Calculated properties

| Formula | Symmetry | System | experimental value | Functional | Calculated bandgap [eV] |
|---|---|---|---|---|---|
| (110)-oriented cubic MoW2Nb surface | Fm-3m, No. 225 | 11.2 Å thick film | - | HSEsol+SOC | 0.0 |
| orthorhombic BiIn2Ti5 | Fmmm, No. 69 | - | - | HSE06 | 0.0 |
| (110)-oriented orthorhombic Al4PtCa surface | Cmcm, No. 63 | 8.1 Å thick film | - | HISS | 0.0 |
| tetragonal CsCl2 | I4/mmm, No. 139 | - | - | HSE06 | 4.1 |
| (10-11)-oriented rhombohedral SnPd2Ti2 surface | R-3m, No. 166 | 11.1 Å thick film | - | HSE06 | 0.0 |
| (11-20)-oriented rhombohedral ScYCS surface | R3m, No. 160 | 7.1 Å thick film | - | HSE06 | 1.4 |
| (11-20)-oriented rhombohedral Zn5S2SeTe2 surface | R3m, No. 160 | 8.1 Å thick film | - | HISS+SOC | 3.0 |
| (11-20)-oriented trigonal AlIn3N3P surface | P3m1, No. 156 | 5.3 Å thick film | - | HSE12 | 1.7 |
| tetragonal RhMg2 | I4/mmm, No. 139 | - | - | r²SCAN+rVV10 | 0.0 |
| orthorhombic Cu2GeSeTe2 | Imm2, No. 44 | - | - | vdW-DF-C09 | 0.0 |
| (010)-oriented orthorhombic Rh6VMg5 surface | Cmmm, No. 65 | 6.5 Å thick film | - | N12 | 0.0 |
| tetragonal AuAgBa2O4 | P4/mmm, No. 123 | - | - | r²SCAN | 0.0 |
| tetragonal Ga4La9 | I4/m, No. 87 | - | - | HSE06 | 0.0 |
| (100)-oriented monoclinic BiPd8Pt2 surface | C2/m, No. 12 | 13.8 Å thick film | - | LDA | 0.0 |
| (100)-oriented monoclinic Sc5NO5 surface | C2/m, No. 12 | 14.0 Å thick film | - | HISS | 0.0 |
| Sc5Ru4In | P4/mmm | (110) surface, 4.5 Å film | - | HSE06 | 0.0 |
| monoclinic In3Y2LaSe6 | C2/m, No. 12 | - | - | optPBE-vdW | 1.1 |
| (11-20)-oriented hexagonal CuCaSb surface | P63/mmc, No. 194 | 8.8 Å thick film | - | GAM | 0.6 |
| (110)-oriented tetragonal Ir3Nb2Mg surface | P4/mmm, No. 123 | 8.2 Å thick film | - | HSE03 | 0.0 |
| (11-20)-oriented rhombohedral Zn2HgS2Se surface | R3m, No. 160 | 3.9 Å thick film | - | r²SCAN+D3(BJ) | 2.6 |
| Hf2S | P63/mmc | - | - | r²SCAN+SOC | 0.0 |
| orthorhombic Al2Pt3La | Cmcm, No. 63 | - | - | rev-vdW-DF2 | 0.0 |
| Ga3Pt2Sc3 | - | (10-10)-oriented film, around 12 Å in thickness, indices relative to the ordered structure's axes, outermost Pt exchanged for Ni | - | HISS | 0.0 |
| Al2CaSe4 | - | (100)-oriented film, around 7 Å in thickness, indices relative to the ordered structure's axes, outermost Se exchanged for Te | - | PBEsol+D3(BJ) | 2.5 |
| Al2Cu3Au2 | - | (001)-oriented film, around 13 Å in thickness, indices relative to the ordered structure's axes, outermost Al exchanged for In | - | HISS | 0.0 |
| orthorhombic TiV2O5 | Cmcm, No. 63 | - | - | HSE12 | 2.6 |
| tetragonal Al2GaN3 | I-4m2, No. 119 | - | Al2GaN3 (alloy, P63mc): band gap = 4.87 eV (film, optical transmittance and reflectance) | HSE06 | 4.5 |
| Ca2RuGa3 | P63/mmc | (10-10) surface, 4.7 Å film | - | r²SCAN | 0.0 |
| Ta11W | Cmmm | (010) surface, 6.9 Å film | - | HISS | 0.0 |
| hexagonal PbAgCe | P63mc, No. 186 | - | - | HSE12s | 0.0 |
| CoCr2Se4 | C2/m | (001) surface, 10.9 Å film | - | HSE06 | 0.0 |
| (110)-oriented monoclinic Ti2Se surface | C2/m, No. 12 | 9.8 Å thick film | - | MGGAC | 0.0 |